With PET-OMat-S (machine-learned potential), we obtain for fluorite CaF2 (biaxially strained by +2% in the (110) plane) an elastic strain energy of 4.616 meV/atom and an average in-plane stress (tensile positive) of 2.548 GPa.

Calculations on orthorhombic Hg3 Mg1 S3 Te1 in No. 31 with r2SCAN yield a lowest zone-center optical phonon frequency (negative if imaginary) of 18.34 cm^-1.

Calculations on tetragonal Ca1 H6 Mg2 in No. 123 (with the lattice vectors of SrMg2H6) with r2SCAN (remark: without LO-TO splitting) yield a highest phonon wavenumber at q = 0 (without LO–TO splitting) of 1575 cm^-1.

Calculations on YSc3C2Se2 in P3m1 with LDA (remark: doubtful: it includes the strain energy of another functional's geometry) yield a formation enthalpy of -1.25 eV atom⁻¹.

With GFN1-xTB (tight binding), we obtain for Al5P3As2 in R3m (-2.4% biaxial strain in the (0001) plane) an elastic strain energy of 12.09 meV/atom and an average in-plane stress (tensile positive) of -3.913 GPa.

With rev-vdW-DF2, we obtain for rhombohedral H1 Nb1 Se2 in No. 160 a V/N of 17.0 Å³ per atom.

With PBEsol, we obtain for cubic Ag1 Sr4 in No. 221 a shear modulus (VRH average) of 10.54 GPa, an aggregate Young's modulus Y (VRH) of 26.35 GPa, a c11 of 37.72 GPa, a c12 of 7.55 GPa, a c44 of 8.26 GPa and a free-carrier plasma energy averaged over all directions of 2.809 eV.

With MACE-MPA-0 (machine-learned potential), we obtain for tetragonal Mg2 Sn2 Sr1 in No. 139 a V/N of 28.2 Å³ per atom.

Calculations on SrMgSe2 in R-3m with HSE06 yield a calculated electronic band gap of 3.20 eV.

With r2SCAN, we obtain for L10 CoPd a net spin moment of 1.20 μB/atom. Experiment gives CoPd (phase not stated) a saturation moment per atom of 1.16 μB.

With PBEsol, we obtain for tetragonal Bi2 In4 P1 Sb1 in No. 82 a compression modulus of 43 GPa.

Calculations on orthorhombic B4 V3 in No. 71 with HSE06 yield a V/N of 8.3 Å³ per atom. In the lab, it shows a volume of 8.52 Å³/atom (diffraction).

With rVV10, we obtain for triclinic Br4 Cl1 I1 In2 in No. 1 a calculated electronic band gap of 1.66 eV.

With PBEsol, we obtain for orthorhombic Cd1 O2 Rb2 in No. 72 a calculated electronic band gap of 1.32 eV.

Calculations on orthorhombic Ca4 N1 Sb1 Te1 in No. 63 with r2SCAN yield a ρ of 3.855 g/cm^3, an average nearest-neighbor distance ⟨dNN⟩ of 2.653 Å, a lattice parameter a of 6.765 Å, a unit-cell edge length b of 15.94 Å, a length of lattice vector c of 6.769 Å and a mean bond length between the Sb site and its 9 nearest neighbours of 3.324 Å.

With PBEsol, we obtain for tetragonal Co1 Fe1 Sb1 in No. 129 a formation enthalpy of 0.02 eV atom⁻¹.